First-principles data

1. YLuAl2O6 (P-3m1), at 5 GPa: PBEsol lattice constant a 3.367 Å, lattice constant c 11.29 Å, mass per unit volume 6.197 g/cm^3, mean nearest-neighbour distance 1.910 Å, distance from oxygen to the closest atom in its first coordination shell 1.801 Å, longest O–X distance (X = first-shell neighbor) 1.944 Å
2. TiS (P6_3/mmc): PBEsol lattice constant a 3.208 Å, lattice constant c 6.413 Å, mass per unit volume 4.645 g/cm^3, mean nearest-neighbour distance 2.450 Å; vs experiment: a = 3.299, c = 6.38 Å (diffraction), density 4.46 g/cm³ (hexagonal, theoretical density)
3. Ta2NbSi6 (C222), +1.5% biaxial strain in the (001) plane: r2SCAN lattice constant a 4.857 Å, b-axis lattice constant 8.414 Å, lattice constant c 6.531 Å, mass per unit volume 7.755 g/cm^3, mean nearest-neighbour distance 2.569 Å, distance from tantalum to the closest atom in its first coordination shell 2.608 Å
4. Cs2Zn3N2Te (P6/mmm): LDA lattice constant a 6.250 Å, lattice constant c 6.564 Å, mass per unit volume 4.618 g/cm^3, mean nearest-neighbour distance 2.399 Å
5. Cu2BiS3 (P21/c): PBEsol lattice constant a 6.814 Å, b-axis lattice constant 6.572 Å, lattice constant c 12.81 Å, mass per unit volume 5.727 g/cm^3, mean nearest-neighbour distance 2.256 Å, conventional-cell β 119.1 °
6. CoPd (P-6m2), +0.75% uniaxial strain along [0001]: PBEsol lattice constant a 2.648 Å, lattice constant c 4.218 Å, mass per unit volume 10.72 g/cm^3, mean nearest-neighbour distance 2.605 Å, distance from palladium to the closest atom in its first coordination shell 2.605 Å, longest Pd–X distance (X = first-shell neighbor) 2.648 Å
7. ordered Ga0.5In0.5P0.5Sb0.5 (R3m), +0.8% uniaxial strain along [0001]: PBEsol lattice constant a 4.232 Å, lattice constant c 20.90 Å, mass per unit volume 5.182 g/cm^3, mean nearest-neighbour distance 2.481 Å, distance from antimony to the closest atom in its first coordination shell 2.619 Å, longest Sb–X distance (X = first-shell neighbor) 2.832 Å
8. Li2CaSiO4 (P3121), -1.2% uniaxial strain along [0001]: PBEsol lattice constant a 4.949 Å, lattice constant c 11.94 Å, mass per unit volume 2.872 g/cm^3, mean nearest-neighbour distance 1.796 Å, distance from lithium to the closest atom in its first coordination shell 1.875 Å, longest Li–X distance (X = first-shell neighbor) 1.972 Å